DFT results

- Mo2WZrSe2Te6 (Pm), at a pressure of 2 GPa: rev-vdW-DF2 lattice parameter a 6.113 Å, b lattice parameter 3.475 Å, c lattice constant 13.57 Å, D_calc 8.010 g cm⁻³, avg. NN distance rNN 2.663 Å, shortest W–neighbor distance in the first coordination shell 2.567 Å
- 1T-HfSe2 (P-3m1), under biaxial strain of -1.6% in the (0001) plane: PBE+D3(BJ) ε⊥ (normal to the (0001) plane) 0.592 %
- GeSb2SeTe3, nanosheet: PBE+D2 (remark: doubtful) ionisation energy 4.61 eV
- calcite-type FeBO3, spin polarisation off: LDA average DOS within approximately ±0.2 eV of the Fermi level 0.902 states/eV per atom
- HfGe3O8 (Amm2): GGA-PBE (remark: doubtful: it includes the strain energy of another functional's geometry) enthalpy of formation -1.89 eV atom⁻¹
- Hg3Sb (Pmmm): GGA-PBEsol mean atomic volume 24.4 Å^3/atom
- ordered Mg0.25Zn0.75F2 (Immm): HSE computed E_gap 6.43 eV
- Cu3Au-type ZnPt3: GGA-PBE mean atomic volume 15.2 Å^3/atom [experiment: volume 14.75 Å³/atom (diffraction)]
- AgSbSeTe (P3m1), (0001) biaxial strain, ε∥ = +2%, ε⊥ = 0: GGA-PBE (remark: without LO-TO splitting) highest optical phonon frequency at Γ 137 cm-1
- GaLuO3 (P63/mmc): GGA-PBE mean atomic volume 13.3 Å^3/atom
- MoSeTe (Pm): PBE+D3(BJ) mean atomic volume 21.9 Å^3/atom
- Ce2AsN2 (I4/mmm), at a pressure of 2 GPa: r2SCAN+rVV10 mean atomic volume 18.7 Å^3/atom
- MnBaAsCl (Cm): LDA highest spin magnetic moment among all atomic sites 3.861 μ_B
- B7N4P3 (R3m), under biaxial strain of +0.75% in the (0001) plane: GGA-PBEsol average DOS within approximately ±0.4 eV of the Fermi level 0.038 states/eV per atom, energy difference ΔE with respect to the unstrained lattice 1.311 meV/atom, average in-plane stress (tensile positive) 3.712 GPa
- S (P3_121): LDA B0 23 GPa [experiment: S (orthorhombic, Fddd): bulk modulus 7.7 GPa]
- ordered In0.2Ga0.8Sb (I-4m2): revPBE+D3(BJ) enthalpy of formation -0.06 eV atom⁻¹
- NbAl2SbO8 (Cm): r²SCAN mean atomic volume 11.7 Å^3/atom
- CoZnPt2O4 (P2/m), under biaxial strain of -1% in the (100) plane: GGA-PBEsol longest Co bond length in the first coordination shell 1.884 Å, ε⊥ (normal to the (100) plane) 1.037 %
- alpha-Ga2O3 (R-3c): GW (G0W0@PBE) computed E_gap 4.53 eV [experiment: band gap 5.1 eV (α, corundum)]
- Hg3Te2S (I4/mmm), at a pressure of 3 GPa: r2SCAN+rVV10 mean atomic volume 24.5 Å^3/atom
- ordered In0.75Ga0.25P (R3m): GGA-PBEsol (remark: without LO-TO splitting) highest optical phonon frequency at Γ 357 cm-1
- NbTaCN (Pm), under uniaxial strain of +1.5% in the [100] direction: GGA-PBE average DOS within approximately ±0.2 eV of the Fermi level 0.583 states/eV per atom, energy difference ΔE with respect to the unstrained lattice 0.775 meV/atom, axial stress under uniaxial loading (tensile positive) 1.390 GPa
- SiC7 (P-43m): MEAM (force field) mean atomic volume 5.9 Å^3/atom
- Sr2BN2Br (R-3m), -3% biaxial strain in the (0001) plane, other dimensions held: GGA-PBEsol energy difference ΔE with respect to the unstrained lattice 15.93 meV/atom, average in-plane stress (tensile positive) -4.160 GPa
- Fe3Co2 (C2/m), +1% biaxial strain in the (010) plane: GGA-PBE longest Co bond length in the first coordination shell 2.484 Å, ε⊥ (normal to the (010) plane) -1.006 %
- ordered PdNiSi0.5Ge1.5 (Pm), under biaxial strain of -3% in the (001) plane: GGA-PBEsol mean atomic volume 13.9 Å^3/atom
- Mn6ScGe6 (P6/mmm), under uniaxial strain of +3% in the [1-100] direction: GGA-PBE mean transverse normal strain -0.561 %
- K2PbSiTe4 (C2/m): MACE-MPA-0 (machine-learned potential) mean atomic volume 34.0 Å^3/atom
- CrI3, nanosheet: LDA highest spin magnetic moment among all atomic sites 3.305 μ_B
- Mg4As2S (P-6m2), P-6m2 site ordering, fraction of unlike pairs = 50%: GGA-PBEsol mean atomic volume 26.7 Å^3/atom
- Sb3B4N7 (Cm), at 2 GPa: r2SCAN+rVV10 D_calc 5.221 g cm⁻³, avg. NN distance rNN 1.556 Å, Sb-site bond length averaged over the 3 nearest neighbours 2.158 Å
- SnBi2ZnO6 (R3): GGA-PBEsol D_calc 8.662 g cm⁻³, avg. NN distance rNN 2.093 Å, lattice parameter a 5.712 Å, c lattice constant 14.21 Å, Zn-site bond length averaged over the 6 nearest neighbours 2.142 Å